| compound | space group | system | functional | remark | result | experiment |
|---|---|---|---|---|---|---|
| LiSr2AgO4 | P4/mmm, tetragonal | - | PET-OMat-S+D3(BJ) (machine-learned potential) | - | shear modulus (Hill average) 47.02 GPa; Young's modulus (Hill average) 120.6 GPa; elastic constant C11 227.4 GPa; elastic constant C12 56.50 GPa; elastic constant C13 29.89 GPa; elastic constant C33 160.0 GPa | - |
| HfAuAl | P-6m2, hexagonal | - | r2SCAN meta-GGA | - | density 12.44 g/cm³; mean distance to the nearest neighbour 2.699 Å; lattice constant a 4.411 Å; lattice constant c 3.188 Å; shortest distance from Au to another atom 2.547 Å | - |
| Ag2ZnSiO4 | Pc, monoclinic | - | HSE06 hybrid DFT | without LO-TO splitting | highest zone-center phonon 932 cm-1 | - |
| Zn4SO3 | P-43m, cubic | - | GLLB-SC | - | calculated band gap 1.64 eV | - |
| MnP-type NiSi | Pnma | - | r2SCAN meta-GGA | - | lattice constant a 5.122 Å; lattice constant b 3.343 Å; lattice constant c 5.558 Å; density 6.056 g/cm³; mean distance to the nearest neighbour 2.263 Å; shortest distance from Ni to its first shell of neighbours 2.263 Å | a = 5.175, b = 3.332, c = 5.609 Å (diffraction, on the paper's own axes), density = 5.86 g/cm³ (B31 (MnP type)) |
| FeTaO4 | I-4m2 | - | r²SCAN0 | - | calculated band gap 4.72 eV | - |
| PbB2GeO6 | R-3 | - | optB88-vdW | - | volume 11.2 Å³/atom | - |
| TaS | I41md | - | DFT (PBEsol) | - | volume 15.0 Å³/atom | - |
| ordered Mg1.5Hg0.5IrCu3 | R3m, rhombohedral | - | DFT (PBEsol) | - | formation energy -0.12 eV/atom | - |
| RhGeO4 | Cmmm, orthorhombic | +2% axial strain in the [010] direction | HSE06 hybrid DFT | - | calculated band gap 0.00 eV | - |
| AgIrS2 | P-3m1, trigonal | lattice fixed to that of NaIrS2 | LDA (VWN) | - | calculated smallest direct gap 0.436 eV | - |
| AgCuAl2Se4 | I-42m, tetragonal | - | DFT (PBEsol) | - | calculated smallest direct gap 0.562 eV | - |